Computed values

spinel CdIn2Se4 by DD-r2SCANH with spin-orbit coupling -> calculated band gap 1.39 eV [experiment: CdIn2Se4 (α, P-42m): band gap = 1.55 eV (indirect, photoconductivity)]
AlCmO3 in R-3c, compare: elements by PBEsol -> volume in PBEsol 10.46 Å³ per atom, formation energy in PBEsol -3.221 eV per atom, largest moment on an atom in PBEsol 6.30 μB
SiO2 in P6222 by r2SCAN -> calculated band gap 6.29 eV [experiment: SiO2 (phase not stated): band gap = 9.0 eV (indirect)]
dolomite-type SrMg(CO3)2 by r2SCAN -> bulk modulus 90 GPa
CsSnBr2Cl in Pnma by r2SCAN+rVV10 -> density 4.07 g/cm³, energy above competing phases 8 meV/atom, cohesive energy 3.15 eV/atom
BeF2 in I-4m2 by PBE -> calculated band gap 7.96 eV
CsLuTe2 in I4/mcm by r2SCAN+rVV10 -> formation energy -1.41 eV per atom
BaPbF6 in R-3 by r2SCAN+rVV10 -> bulk modulus 49 GPa
MgMn3N in Pm-3m by r2SCAN (remark: the magnetic order is undecided) -> net magnetic moment 0.00 μB per atom
La2CI2 in R-3m by rev-vdW-DF2 -> volume 31.1 Å³ per atom
MnCr2S4 in P63mc by r2SCAN -> density 3.78 g/cm³, energy above competing phases 30 meV/atom, cohesive energy 4.22 eV/atom
ZrBeC in P-6m2 by PBEsol -> formation energy -0.67 eV per atom
Ca2MnTeO6 in R-3 by r2SCAN+U -> density 4.84 g/cm³
LuOsIrB2 in Fdd2 by r2SCAN -> density 13.47 g/cm³, energy above competing phases 13 meV/atom, cohesive energy 7.06 eV/atom, states at Fermi level 0.23 per eV per atom
MgMn2Co4Zn in P4/mmm by r2SCAN -> density 7.38 g/cm³, cohesive energy 3.48 eV/atom, states at Fermi level 0.86 per eV per atom
NiO(OH) in Cm by r2SCAN+U -> largest atomic moment 1.01 μB, magnetisation 0.35 T
PdZn3 in I4/mmm by r2SCAN -> bulk modulus 132 GPa
KSb2F11 in P-1 by HSE06 -> calculated band gap 6.86 eV
K2CuSe2 in Pmm2, no spin by r2SCAN -> calculated band gap 0.06 eV
PbBr2 in P21/c by HSEsol -> calculated band gap 3.38 eV [experiment: PbBr2 (Pnma): optical gap = 3.97 eV (8 K, polarized reflectance)]
TaRe2Te3 in Pm by r2SCAN+rVV10 -> formation energy -0.20 eV per atom
LaPCl in P21/c by DD-r2SCANH with spin-orbit coupling -> excess of the least direct gap over the band gap by DD-r2SCANH 0.51 eV
Cs2HgSnPo4 in C2 by r2SCAN+rVV10 -> formation energy -0.56 eV per atom
hexagonal Gd2O3 by r2SCAN+rVV10 -> largest atomic moment 6.83 μB, magnetisation 0.00 T, lead of parallel spins over the best other order -5 meV per magnetic atom
Pd15P2 in R-3 by r2SCAN -> energy given off on taking up solid S 1.08 eV per atom
LuBiO2Cl2 in P4mm by r2SCAN+rVV10 -> formation energy -2.45 eV per atom
NiGa2S4 in P-3m1 by r2SCAN -> formation energy -0.74 eV per atom
CsFeZnP2 in P21/c, transition: Néel by r2SCAN linear response, mean field -> mean-field Néel temperature by linear response 1672 K
ThMn2Al2 in I4/mmm by r2SCAN -> formation energy -0.30 eV per atom
RaMnO(BO3) in P-6 by r2SCAN+U+rVV10 -> volume 13.5 Å³ per atom
BaPa2TiN5 in Immm by r2SCAN -> bulk modulus 189 GPa
AgAlS2 in P3m1 by r2SCANh -> volume 18.3 Å³ per atom [experiment: volume = 18.14 Å³/atom (diffraction)]